Computed values

[GGA-PBEsol] Mn2NiMoO6 in R3, at 8 GPa (remark: doubtful: it relaxed to a cell whose proportions differ from the given one's by over 8%): volume = 9.0 Å³ per atom
[BLYP] Lu2GeO2 in I4/mmm: density of states within about 0.2 eV of the Fermi level = 0.355 states/eV per atom
[PET-OMat-S (machine-learned potential)] Pt2In3 in P-3m1: shear modulus (Hill average) = 36.46 GPa, Young's modulus (Hill average) = 97.65 GPa, elastic constant C11 = 141.0 GPa, elastic constant C12 = 77.50 GPa, elastic constant C13 = 79.17 GPa, elastic constant C33 = 159.7 GPa
[MACE-MPA-0 (machine-learned potential)] Co2NiIrAl4 in Pmm2 (remark: without LO-TO splitting): highest zone-center phonon frequency = 372 cm⁻¹
[HSE06 hybrid DFT] CoAgCu2 in Pmm2: density of states within about 0.2 eV of the Fermi level = 0.296 states/eV per atom, spin polarisation near the Fermi level = -28.34 %, largest spin moment on one atom = 2.201 μB
[r2SCAN meta-GGA] Ag9Cu in C2/m, +2% uniaxial strain along [001]: volume = 16.8 Å³ per atom
[TASK] Al3B2As5 in I-4m2: calculated band gap = 1.20 eV
[PET-OMat-S (machine-learned potential)] Ti2Nb3Ni5 in P4/mmm: elastic constant C44 = 67.28 GPa, Poisson's ratio (Hill average) = 0.391, longitudinal speed of sound in a polycrystal = 5.339 km/s, transverse speed of sound in a polycrystal = 2.257 km/s, elastic Debye temperature = 314.4 K
[DD-PBE0] YZrNO2 in I212121: calculated smallest direct gap = 4.031 eV
[vdW-DF-C09] Sn2S3Se in C2/m, +2% biaxial strain in the (001) plane: calculated smallest direct gap = 0.922 eV
[r2SCAN meta-GGA] Pd3Cu2In2 in C2/m: density of states within about 0.2 eV of the Fermi level = 0.338 states/eV per atom
[DFT-LDA] Li2PtH6 in Fm-3m: formation energy = -0.52 eV per atom
[PET-OMat-S (machine-learned potential)] chalcopyrite AgAlSe2, +1.6% uniaxial strain along [110]: volume = 25.4 Å³ per atom [observed: unstrained AgAlSe2 (I-42d): volume = 23.83 Å³/atom (diffraction)]
[HSE06 hybrid DFT] GeMnSe4 in C2/m: calculated band gap = 0.00 eV
[GGA-PBEsol] Pb2MnWO6 in C2/m, spins up-up-down: net magnetic moment = 0.17 μB per atom
[PET-OMAD-S (machine-learned potential)] Na2HgSnSSe3 in Cm: lowest optical phonon at the zone centre (negative if imaginary) = 44.66 cm⁻¹
[GGA-PBEsol] CeCo3B2 in P6/mmm, +3% biaxial strain in the (0001) plane, other dimensions held: density of states within about 0.2 eV of the Fermi level = 0.677 states/eV per atom, energy relative to the unstrained cell = 29.01 meV/atom, mean in-plane stress, positive in tension = 13.47 GPa
[r2SCAN meta-GGA] beta-Al2TiO5 in Cmcm, +2.4% biaxial strain in the (001) plane, other dimensions held: mean distance to the nearest neighbour = 1.886 Å, shortest distance from O to its first shell of neighbours = 1.855 Å, longest distance from O to its first shell of neighbours = 2.143 Å
[HSE03] CoRuCuAl2 in P4mm, +3.6% shear strain between [001] and [100]: calculated band gap = 0.00 eV
[GGA-PBEsol] Ti3Ga2 in P4/mbm: calculated band gap = 0.00 eV
[PET-OMat-S (machine-learned potential)] In4Al3Sb7 in R3m, R3m order with 29% unlike pairs: volume = 33.7 Å³ per atom
[rVV10] C26H18N4Ni in Cmc21, at 1.5 GPa (remark: doubtful: the cell isn't fully relaxed): mean electron effective mass = 2.23 electron masses
[DFT-LDA] Ag3Cu5 in P2/m, +3% biaxial strain in the (001) plane, other dimensions held (remark: doubtful: the k-mesh, or the interpolation on it, may be too coarse): density of states within about 0.2 eV of the Fermi level = 0.311 states/eV per atom
[optB88-vdW] KLaTa2O6 in Fm-3m: formation energy = -3.24 eV per atom